Computed values

Compound, Symmetry, Case, Method, Remark, Result, experiment
magnesium monoxide, -, -, RPBE, -, computed minimum direct band gap 4.29 eV, band gap = 8.0 eV (NaCl type)
Cd2SnO4, Pbam, -, vdW-DF2, -, formation energy -1.5 eV per atom, -
CdI2-type cobaltous bromide, -, -, PBE+U, "of the electrons alone, at long wavelengths", real part of the refractive index 1.95; birefringence 0.438, -
ureyite (CrNaSi2O6), -, -, HSEsol, -, formation energy -2.7 eV per atom, -
N6H24Sb4S3O12F12, P3, -, HSE06+D3, -, formation energy -1.3 eV per atom, -
rock-salt RbF, Fm-3m, -, vdW-DF2, -, computed energy gap 5.3 eV, band gap = 10.4 eV
K3Cu3Th2S7, Cmcm, -, DFT-PBE, -, V/N 24 Å³ per atom, "K3Cu3Th2S7 (Pbcn): volume = 23.32 Å³/atom (273 K, diffraction)"
pyrochlore ytterbium dititanate, -, -, rVV10, -, length of lattice vector a 10.144 Å, a = 10.03 Å (pyrochlore)
L10 iron platinum, P4/mmm, -, PBE0, in its own antiferromagnetic order, net spin moment 0.0 μ_B/atom, net moment = 1.7 μB/atom
cubic potassium metatantalate, -, -, DFT (LDA), "of the electrons alone, at long wavelengths", real part of the refractive index 2.33; birefringence 0.000, "refractive index = 2.24 (cubic perovskite, single crystal, paraelectric phase)"
CZSiS, Pmn2_1, -, optB88-vdW, -, formation energy -0.6 eV per atom, -
aragonite calcium carbonate, Pnma, -, r2SCAN0, -, ε∞ 2.60, "CaCO3 (calcite, R-3c): electronic permittivity = 2.683 (in the basal plane, extrapolated from visible refractive index, refractive index dispersion)"
B2 GaNi, Pm-3m, -, r2SCANh, -, V/N 12 Å³ per atom, volume = 12.09 Å³/atom (diffraction)
orthorhombic calcium dichloride, Pnnm, -, DFT-PBE, -, length of lattice vector a 6.434 Å; b 6.478 Å; c lattice constant 4.195 Å, "a = 6.261, b = 6.429, c = 4.167 Å (298 K, X-ray powder diffraction, on the paper's own axes)"
half-Heusler TiCoSb, F-43m, -, rVV10, -, bulk modulus K 138 GPa, -
AlHfAu2, Fm-3m, -, r2SCAN+rVV10, -, V/N 18 Å³ per atom, -
Cr5B3, I4/mcm, -, DFT-PBEsol, -, V/N 9 Å³ per atom, volume = 9.91 Å³/atom (diffraction)
alpha-Sn2Pd, -, -, optB86b-vdW, -, formation energy -0.4 eV per atom, "formation enthalpy = -150 kJ/mol (at 300 K, by direct drop calorimetry)"
Ba3MgNb2O9, P-3m1, -, DFT-PBE, -, length of lattice vector a 5.824 Å; c lattice constant 7.147 Å, "a = 5.774, c = 7.087 Å (diffraction)"
PbAlO(BO3), Pnma, -, HSE06+D3, -, computed energy gap 3.9 eV, -
jadarite (LiNaHSiB3O8), -, -, rVV10, -, C33 130 GPa; C44 34.2 GPa; C66 29.8 GPa, -
cobalt triphosphide skutterudite, -, -, rVV10, -, rigidity modulus μ of the isotropic aggregate 112 GPa; polycrystalline elastic modulus E 264 GPa; polycrystalline Poisson's ratio ν 0.177; C11 295 GPa; C12 56.9 GPa; C13 56.9 GPa, -
C14 Mn2Sc, -, -, MS2, -, net spin moment 0.1 μ_B/atom, -
GaGd4SbS9, Aea2, -, r2SCAN+rVV10, -, length of lattice vector a 13.552 Å; b 13.896 Å; c lattice constant 14.109 Å, "a = 13.573, b = 13.896, c = 14.098 Å (293 K, diffraction, on the paper's own axes)"
B2 ZnTm, -, -, rev-vdW-DF2, -, bulk modulus K 69 GPa, bulk modulus = 70.7 GPa (300 K)
Cr23C6, Fm-3m, -, PBE+D3, -, formation energy -0.1 eV per atom, "formation enthalpy = -341 kJ/mol (298.15 K, oxygen-saturated carbide, third-law CO equilibrium)"
Pb2NbO8Se2Cl, P2_1, -, r2SCANh, -, formation energy -1.6 eV per atom, -
zircon-type ytterbium(III) phosphate, -, -, rev-vdW-DF2, -, net spin moment 0.2 μ_B/atom, -
Sn2ZnSr2OS6, P-42_1m, -, revPBE+D3, -, computed energy gap 2.0 eV, band gap = 3.52 eV
alpha-strontium metatantalate, -, structure from r2SCAN relaxation, DFT-HSE06, -, computed minimum direct band gap 4.86 eV, band gap = 4.4 eV (orthorhombic)
Ir2Nd, Fd-3m, -, MS2, -, formation energy -0.7 eV per atom, "formation enthalpy = -202.8 kJ/mol (powder, direct synthesis calorimetry)"
thenardite-type cadmium orthosilicate, -, -, MS2, -, C33 275 GPa; C44 24.0 GPa; C66 40.0 GPa, -